{"compound": "Cd3Zn3SSe5", "space_group": "P3m1, #156", "system": "point defect v_Se^0 (site 2 of 5), 36-atom cell", "method": "GW (G0W0 from r²SCAN)", "remark": "doubtful", "calculated maximum gap around the Fermi energy [eV]": 1.726}
{"compound": "Ba2AuSi(11-20) surface", "space_group": "R3m, #160", "system": "4.4 Å film", "method": "PET-MAD-S 1.6 (machine-learned potential)", "specific surface energy [J/m²]": 0.55}
{"compound": "AgCd2TlS4", "space_group": "I-42m, #121", "method": "PBE0", "calculated bandgap [eV]": 1.79}
{"compound": "CrPS3Te", "system": "point defect Co_Cr in a sheet, 1 in 6", "method": "PBEsol", "total magnetization of the cell [Bohr magnetons]": 15, "maximum site-projected spin moment [Bohr magnetons]": 2.681}
{"compound": "SrAl2Te4", "space_group": "P4/nbm, #125", "method": "PET-OMat-S (machine-learned potential)", "ΔHf [eV/atom]": -0.86}
{"compound": "Fr2AgGaF6", "space_group": "Fm-3m", "system": "Pb substituting for Ga, 1 in 4", "method": "HISS", "calculated maximum gap around the Fermi energy [eV]": 4.065, "maximum site-projected spin moment [Bohr magnetons]": 0.145}
{"compound": "Ba2TaRuO6", "space_group": "P4/mmm, #123", "system": "point defect C_i^0, 30-atom cell", "method": "r2SCAN", "displacement d_max of the most displaced host atom [Å]": 1.170}
{"compound": "Pd6Ge2As", "space_group": "P31m, #157", "system": "point defect Al_Ge, 1 in 12", "method": "PBEsol", "remark": "doubtful", "DOS within ~0.4 eV of EF [states/eV per atom]": 0.224}
{"compound": "MgCu5Ga2", "space_group": "P4/mmm, #123", "system": "point defect Cu_Ga^0 (8-fold site), 32-atom cell, from the pure elements", "method": "MACE-MPA-0 (machine-learned potential)", "energy of formation [eV]": 0.37}
{"compound": "wolframite-type nickel(II) molybdate", "system": "point defect Ir_Ni, 1 in 4", "expt.": "undoped NiMoO4 (P2/c): band gap 1.7 eV (polycrystal, 295 K, optical reflectance edge)", "method": "SCAN0", "remark": "not the ground state", "calculated maximum gap around the Fermi energy [eV]": 1.087, "calculated highest occupied to lowest unoccupied eigenvalue gap [eV]": 0.000, "total magnetization of the cell [Bohr magnetons]": 5, "maximum site-projected spin moment [Bohr magnetons]": 1.751}
{"compound": "MgIrP(100) surface", "space_group": "Pnma, #62", "system": "9.5 Å film", "method": "LDA", "remark": "doubtful: it includes the strain energy of another functional's geometry", "specific surface energy [J/m²]": 1.68}
{"compound": "Ba3CaSn2Sb4", "space_group": "C2, #5", "method": "PET-MAD-S 1.6 (machine-learned potential)", "polycrystalline shear modulus in the Voigt-Reuss-Hill approximation [GPa]": 15.09, "Hill-averaged Young's modulus [GPa]": 39.14, "maximum zone-centre phonon frequency ω_max of the modelled cell [cm⁻¹]": 144.9, "E_mix (ref. Ba2SnSb2 and Ca2SnSb2, both Immm) [meV atom⁻¹]": 20.83, "Poisson's ratio (Hill)": 0.297, "longitudinal wave velocity of the polycrystalline aggregate [km s⁻¹]": 3.053}
{"compound": "HfTiSSe3", "system": "point defect v_Ti^0 in a sheet, 36-atom cell", "method": "r2SCAN", "thickness t measured between outermost atomic centres [Å]": 3.376, "mean outward displacement of first-shell atoms from the defect site [Å]": 0.235, "displacement d_max of the most displaced host atom [Å]": 0.736}
{"compound": "ScAu2AgGa2(11-20) surface", "space_group": "P-3m1, #164", "system": "8.9 Å film", "method": "HSE06", "calculated bandgap [eV]": 0.00}
{"compound": "CaCu8As4", "space_group": "I4/m, #87", "method": "PBEsol", "lowest optical phonon frequency at Γ (imaginary shown as negative) [cm⁻¹]": 63.11}
{"compound": "wurtzite-derived Zn2PN3", "system": "point defect Co_P, 1 in 6", "method": "LDA", "remark": "doubtful: it includes the strain energy of another functional's geometry", "substitution energy [eV]": 4.76}